Calculated properties

Cd₃S₂Se in #156 by PBE => calculated energy band gap 0.65 eV
CoGePtSi in #6 by PBE => volume per atom 14.4 Å^3/atom
ordered Hf₀.₂₅Ti₀.₇₅O₂ in #6, (001)-plane biaxial strain: +2% by PBEsol => lattice constant a 6.155 Å, lattice parameter b 3.865 Å, lattice parameter c 8.901 Å, volumetric mass density 3.530 g/cc, average nearest-neighbour interatomic distance 1.863 Å, distance from hafnium to the closest atom in its first coordination shell 1.935 Å
CSi3O8 in Fmm2 by PBE (remark: doubtful) => direction-averaged hole mass m_h (harmonic mean) 1.493 m_0
Cl₃OTa in #136, under 1.5 GPa by r²SCAN+rVV10 => direction-averaged hole mass m_h (harmonic mean) 1.433 m_0
SbSnV₆ in #200, (110)-plane biaxial strain: -2% by PET-OMat-S (machine-learned potential) => volume per atom 14.9 Å^3/atom
CaCu5-type LaNi5 in P6/mmm by LDA => volume per atom 13.3 Å^3/atom; vs lab value: volume = 14.46 Å³/atom (diffraction)
AlAs₃In₂ in #119, (110)-plane biaxial strain: -1.2% by PET-OMat-S (machine-learned potential) => total energy per atom referenced to zero strain 2.097 meV/atom, average in-plane stress (tensile positive) -1.001 GPa
B₂NP in #187 by r²SCAN+rVV10 => frequency of the lowest Γ-point optical mode (negative values denote imaginary frequencies) -181.0 cm^-1
CaFeNbO₆Sr in #216 by PET-OMat-S (machine-learned potential) => volume per atom 12.3 Å^3/atom
LaScB4C4 in P4/m by MACE-MPA-0 (machine-learned potential) => frequency of the lowest Γ-point optical mode (negative values denote imaginary frequencies) -82.92 cm^-1
In₃N₆Sc₂Y in #99, P4mm atomic arrangement with 40% mixed pairs by r²SCAN => volume per atom 12.6 Å^3/atom
MoN₄Nb₂Ti in #156 by PBEsol => frequency of the lowest Γ-point optical mode (negative values denote imaginary frequencies) 140.2 cm^-1
Sr7FeIr2O12 in R32 by PBE+U => E_f -2.50 eV per atom
ordered GeS₀.₂₅Se₁.₇₅ in #156 by rev-vdW-DF2 => electronic density of states near the Fermi level (within about 0.4 eV) 0.308 states/eV per atom
AlGa₂In₃N₆ in #8 by PBE => distance from aluminum to the closest atom in its first coordination shell 1.920 Å, d_max from Al to its first coordination shell 1.990 Å